- CH6N4O4 [P21/c], at 8 GPa: PBEsol+D3 volume 6.7 Å³/atom [lab value: CH6N4O4 (P21/c) at ambient pressure: volume = 9.09 Å³/atom (296 K, diffraction)]
- ordered W1.5Mo1.5Ni [P4mm]: MS0 volume 14.2 Å³/atom
- LaLuO3 [P3m1], +0.8% biaxial strain in the (11-20) plane: HSE06@PBE calculated band gap 5.91 eV [lab value: unstrained LaLuO3 (perovskite, Pnma): optical gap = 5.6 eV]
- IrZrSi [P-62m]: r2SCAN density 10.78 g/cm³, mean distance to the nearest neighbour 2.578 Å, lattice constant a 6.463 Å, lattice constant c 3.978 Å, mean distance from the Zr site to its 15 nearest neighbours 3.028 Å
- Zn2V3 [I4/mmm], +1% uniaxial deformation along [110]: r2SCAN density of states within about 0.2 eV of the Fermi level 0.639 states/eV per atom, energy relative to the unstrained cell -0.081 meV/atom, uniaxial stress, positive in tension -0.387 GPa
- 1T-hafnium disulfide, -1% uniaxial deformation along [0001]: HSE12 calculated smallest direct gap 3.122 eV, hole mass (harmonic mean over directions) 0.773 m_e
- Sn3Gd [Pm-3m]: PBEsol (remark: not the ground state) lowest optical phonon at the zone centre (negative if imaginary) 72.80 cm⁻¹
- In2ScKBr6 [R3]: PET-OMat-S (machine-learned potential) formation energy -1.45 eV/atom